A neutral O vacancy in ilmenite-type ZnSnO3 (R-3) was studied in r²SCAN with the RPA's correction, where its energy of a vacancy of O with the RPA's correction equals 4.40 eV.
Within r²SCAN+rVV10, SrGaAlTe4 (I222) is found to have a formation energy of -0.92 eV per atom.
A (001) slab of Y₄Se₇ (#117) was studied in r²SCAN+rVV10, where its surface energy equals 0.64 J/m².
GaAlSe3 (Cc) was studied in TASK, where its calculated excess of the least direct gap over the band gap in TASK equals 0.17 eV.
Within r²SCAN+rVV10, Ba2Cu2S3 (C2/m) is found to have a formation energy of -1.44 eV per atom.
SrAuO₂ (#12) was studied in r²SCAN, where its formation energy equals -1.69 eV per atom.
A (110) slab of Ta₄GeB (#124) was studied in r²SCAN, where its work function equals 3.99 eV.
Within r²SCAN+rVV10, Zr₅Sb₄ (#193) is found to have a volume of 22.0 Å³ per atom.
Sr₃ZnTa₂O₉ (#164) was studied in r²SCAN+U ΔSCF, scaled to measurement, where its estimated energy of Ce³⁺'s lowest 4f-5d absorption equals 3.79 eV.
KRu2P2 (I4/mmm) was studied in r²SCAN+rVV10, where its formation energy equals -0.71 eV per atom.
A (11-20) slab of LiCu₂Sn (#194) was studied in r²SCAN, where its adsorption energy of whole CO2 in r2SCAN equals -0.72 eV.
Within r²SCAN, the (211) surface of La3Se4 (I-43d) is found to have a surface energy of 0.62 J/m².
Pt₃Bi₂Se₂ (#199) was studied in r²SCAN, where its density equals 12.09 g/cm³, its energy above competing phases equals 22 meV/atom, its cohesive energy equals 4.15 eV/atom and its states at Fermi level equals 0.22 per eV per atom.
Interstitial N in Y3IrO (Cmcm) was studied in r²SCAN, where its change of the cell's net moment with one N atom added equals 0.00 μB.
Within r²SCAN+rVV10, a (010) slab of Sb₄(BO₄)(PO₄)₃ (#8) is found to have a surface energy of 2.60 J/m².
Measurements on BaZn2As2 (tetragonal ThCr2Si2-type (beta), I4/mmm) find a band gap of 0.23 eV (ceramic, four-probe dc conductivity). BaZn₂As₂ (#164) was studied in HSE, where its calculated least direct gap equals 1.04 eV and its calculated band gap with spin-orbit coupling equals 0.84 eV.
CaZn (Cmcm) was studied in r²SCAN, where its formation energy equals -0.25 eV per atom.
The (2-13) surface of Ti4GeSi7 (P-1) was studied in r²SCAN, where its surface energy equals 1.57 J/m².
LaNi₂Al₃ (#191) was studied in r²SCAN, from the Fermi surface, where its mean plasma frequency equals 4.85 eV.
Within r²SCAN+rVV10, Sr2Au2Hg (P4/mbm) is found to have a formation energy of -0.70 eV per atom.
GeAs₂Se₄ (#166) was studied in r²SCAN, where its electronic permittivity by r2SCAN equals 32.58.
Within DD-RSH-CAM with spin-orbit coupling, Ga₁₁Si₃₆C₃₆SbN₁₂ (#8) is found to have a calculated band gap of 1.51 eV.
In experiments on La3Ga5SnO14 (P321), the volume is 13.19 Å³/atom (diffraction). langasite-type La₃Ga₅SnO₁₄ was studied in r²SCAN+rVV10, where its volume equals 13.2 Å³ per atom.
Within r²SCAN+U, Sr16OsV7O32 (Pmmm) is found to have a formation energy of -2.94 eV per atom.
Within r²SCAN, the (001) surface of Mn2ZnN (Cmcm) is found to have an adsorption energy of H by r2SCAN of -0.31 eV, an adsorption energy of N by r2SCAN of -1.01 eV and an adsorption energy of H less that of N by r2SCAN of 0.71 eV.
Within r²SCAN+rVV10, the (011) surface of PbGeS2 (P21/m) is found to have a surface energy of 0.34 J/m².
Within r²SCAN, Fᵢ in La₂AgIn₈ (#123) (remark: with the framework broken) is found to have a binding energy of one added F atom of 3.52 eV.
Cu₇Cd₄Ge (#2) was studied in r²SCAN, where its shear modulus equals 29 GPa and its Young's modulus equals 79 GPa.
Pdᵢ in 2H-SiC was studied in the study of a defect in DD-RSH-CAM (with r²SCAN's lattice and size correction), where its defect's donor level by DD-RSH-CAM, below the conduction-band bottom equals 2.31 eV, its defect's acceptor level by DD-RSH-CAM, above the valence-band top equals 3.02 eV and its defect's deepest level by DD-RSH-CAM, from the nearer band edge equals 1.13 eV.
Within r²SCAN+rVV10, a (110) slab of Cs₂RbSbCl₆ (#225) (remark: the crystal distorts in a learned potential) is found to have a semilocal electron affinity of 1.97 eV and a semilocal ionisation energy of 5.58 eV.
Within r²SCAN, the (100) surface of cubic Hf3N4 (I-43d) (remark: may be polar) is found to have a surface energy of 2.14 J/m².
Within r²SCANh, CdZn11W12O48 (C2) is found to have a formation energy of -2.12 eV per atom.